Computed values

[rSCAN] WNiRu (Cmmm): calculated E_g = 0.00 eV
[PBEsol] Ba2Ca2Hg4BiSb3 (Cm), on the lattice of Ba2Ca2Au4BiSb3: calculated E_g = 0.00 eV
[OFR2] β-W, uniaxial [111] strain of +2%, laterally clamped: calculated E_g = 0.00 eV; vs measured: unstrained W (β, Pm-3n): band gap 0 eV (a metal, no gap)
[HSE06+D3] LaBr3 (R-3), keeping the YBr3 lattice: calculated E_g = 4.92 eV; vs measured: unstrained LaBr3 (P63/m): band gap 5.3 eV
[r2SCAN-L] Cd3Hg2ZnTe6 (Cm): calculated E_g = 0.50 eV
[HSE06] MgZn5S4Se2 (P3m1), at a pressure of 1 GPa: calculated E_g = 2.77 eV
[HSE06] Y6Ir4AgAu (I4/mmm), keeping the Y6Cu4AgAu lattice: calculated E_g = 0.00 eV
[HSE06] PtPdSi2 (R3m): calculated E_g = 0.00 eV
[HSE06] In3PAs2 (Imm2), +1.6% biaxial strain in the (001) plane, other dimensions held: calculated E_g = 0.45 eV; vs measured: unstrained In3PAs2 (alloy, F-43m): band gap 0.7 eV (0 K, transmission edge and photoluminescence)
[HSE06] TaGa2O4 (Imma): calculated E_g = 0.00 eV
[r2SCAN+D3(BJ)] VBr2I (Ama2), spins up-down-up-down: calculated E_g = 0.58 eV
[LDA] As4Te5 (P21/m), at a pressure of 1 GPa: calculated E_g = 0.49 eV
[HSE06] InAsS3Se (P1): calculated E_g = 2.78 eV
[optB88-vdW] NiGe2 (Cmce), +2% biaxial strain in the (010) plane, other dimensions held: calculated E_g = 0.00 eV
[HSE06] Cu2ZnGeS2Se2 (C2): calculated E_g = 1.33 eV; vs measured: Cu2ZnGeS2Se2 (alloy, I-4): band gap 1.69 eV (film, external quantum efficiency edge)
[PBEsol] ZnRhCo2C (P4/mmm): calculated E_g = 0.00 eV
[MS-B86bl] Zr6Ge2N (P-31m), (11-20) in-plane biaxial strain of +1%: calculated E_g = 0.00 eV
[HSE06] Rh (Fm-3m), -1.2% uniaxial strain along [111]: calculated E_g = 0.00 eV; vs measured: unstrained Rh (Fm-3m): band gap 0 eV (a metal, no gap)
[r2SCAN50] SiC (P3m1): calculated E_g = 5.22 eV; vs measured: SiC (8-layer polytype, P63mc): band gap 2.8 eV (optical)
[HSE06] GaBP2 (P-4m2), keeping the GaBAs2 lattice: calculated E_g = 1.49 eV
[AM05+SOC] LuAu2 (P6/mmm): calculated E_g = 0.00 eV
[GFN1-xTB (tight binding)] PbGeSi4N8 (I-4): calculated E_g = 2.22 eV
[r²SCAN] calcite-type MnCO3, under uniaxial strain of +2% in the [0001] direction: calculated E_g = 3.48 eV
[vdW-DF-cx] La2Pd2Au3 (C2/m), -1.5% biaxial strain in the (010) plane: calculated E_g = 0.00 eV